Computed values

Calculations on InAuO [P-42m] with SevenNet-l3i5 (machine-learned potential) (remark: without LO-TO splitting) yield a top optical phonon of 524 cm-1.
Calculations on GaAlAsSb [R3m] (+0.8% biaxial strain in the (0001) plane) with PBE (remark: without LO-TO splitting) yield a top optical phonon of 309 cm-1.
With Tersoff (force field), we obtain for SiGe7 [P3m1] (-3% uniaxial strain along [0001]) (remark: without LO-TO splitting) a top optical phonon of 443 cm-1.
With MACE-MPA-0 (machine-learned potential), we obtain for GdN [Fm-3m] (remark: without LO-TO splitting) a top optical phonon of 134 cm-1.
With PBE, we obtain for Ca2PI [R-3m] (uniaxial [11-20] strain of -1.2%) (remark: without LO-TO splitting) a top optical phonon of 250 cm-1.
With LDA, we obtain for HgCdSTe [P3m1] (remark: without LO-TO splitting) a top optical phonon of 263 cm-1.
Calculations on HfSeS [P-3m1] (-1.5% equibiaxial strain in (0001)) with PET-MAD-S 1.6+D3(BJ) (machine-learned potential) (remark: without LO-TO splitting) yield a top optical phonon of 330 cm-1.
Calculations on MgSiO3 [C2/m] (-1.5% equibiaxial strain in (100)) with rigid-ion Morse (force field) (remark: without LO-TO splitting) yield a top optical phonon of 946 cm-1. Experiment gives unstrained MgSiO3 (R-3) a highest zone-centre phonon of 802 cm⁻¹ (powder, 293 K, Raman spectroscopy).